According to HSE06, Ga3AlSb2As2 in Fmm2 has a bulk modulus K of 62 GPa.

At the HSE06 level, Ti3GeTe8 in #3 shows a formation energy per atom of -0.47 eV per atom.

According to SCAN+rVV10, Ru3NbTa in #63 has a mean atomic volume of 15.4 Å³ per atom.

At the EV93 level, CsCu2BiCl6 in R-3 shows an ε∞ (isotropic average) of 3.282, a zero-frequency electronic refractive index (directional average) of 1.812 and a birefringence (ne − no) of -0.308.

At the r2SCAN level, LaCo2Sb2 in Fmmm shows a DOS within ~0.4 eV of EF of 0.467 states/eV per atom, a spin polarization P close to the Fermi level of -17.97 %, a Γ-point frequency of the computational cell's topmost phonon branch of 245.8 1/cm and a maximum atom-resolved spin moment of 1.092 μB.

According to HISS, ordered Sn0.5Ge0.5Se2 in #112 has a conduction-band effective mass of 0.21 m_0.

At the LDA level, CaB2SiO6 in #148 shows a calculated Eg^dir of 5.854 eV.

According to MACE-MPA-0 (machine-learned potential), Al2Nb2Zr in #127 has a formation energy per atom of -0.30 eV per atom.

According to LAK, Hf4N2AsSb in #187 has a calculated electronic band gap of 0.00 eV.

According to PBEsol, InIrNb in #189 has a mean atomic volume of 16.9 Å³ per atom.

According to MACE-MPA-0+D3(BJ) (machine-learned potential), Ag2YLaTe4 in #4 has a bulk modulus K of 42 GPa.

At the HSE06 level, TlRbS in #160 shows a formation energy per atom of -0.75 eV per atom.

At the PBEsol level, CrMoV2 in #225 (+0.75% strain applied along the [110] axis) (remark: without LO-TO splitting) shows a highest phonon wavenumber at q = 0 (without LO–TO splitting) of 307 1/cm.

Measurements on unstrained TiO2 (I41/amd) find a volume of 11.36 Å³/atom (diffraction). At the Buckingham (force field) level, anatase (TiO2) (+1.5% strain applied along the [100] axis) shows a mean atomic volume of 11.4 Å³ per atom.

According to r2SCAN, Sn2ZnPb3Te6 in #38 has a mass per unit volume of 7.143 g/cm^3, an average nearest-neighbor distance ⟨dNN⟩ of 3.001 Å, an a-axis length of 6.415 Å, a lattice constant b of 6.440 Å, a unit-cell edge length c of 19.02 Å and an average distance from the Zn site to its 6 nearest neighbors of 3.051 Å.

According to PBEsol, HfTiZr2N4 in #139 has a frequency of the lowest Γ-point optical mode (negative values denote imaginary frequencies) of 127.4 1/cm.

At the PBEsol level, AuCrO2 in Cmcm shows a mean atomic volume of 11.6 Å³ per atom.

According to HSE06, MoKCs2BrF5 in #107 ((001) in-plane biaxial strain of +3%, no out-of-plane cell relaxation) has a calculated electronic band gap of 3.55 eV.

At the PBEsol level, MnNb4 in #87 (+1% isotropic strain within the (001) plane) shows a DOS within ~0.2 eV of EF of 0.900 states/eV per atom, a strain energy Es of 2.889 meV/atom and an average in-plane stress (tensile positive) of 2.913 GPa.

According to LDA, CoTa8Si3 in #89 (remark: doubtful: it includes the strain energy of another functional's geometry) has a formation energy per atom of -0.52 eV per atom.

According to HSEsol, FeBaSO in #11 has a net spin moment of 0.00 μ_B/atom.

According to SevenNet-l3i5 (machine-learned potential), Ca4N2ClI in #166 (-2.4% isotropic strain within the (11-20) plane) has a strain energy Es of 8.754 meV/atom and an average in-plane stress (tensile positive) of -2.842 GPa.

At the DD-r²SCANH level, ordered Cd0.2Mg0.8O in #119 ([001]–[100] shear strain: +4.5%) shows a calculated Eg^dir of 4.857 eV.

According to TM, NaSrSb in F-43m (remark: doubtful) has a hole conductivity effective mass (directional harmonic mean) of 3.212 m_0.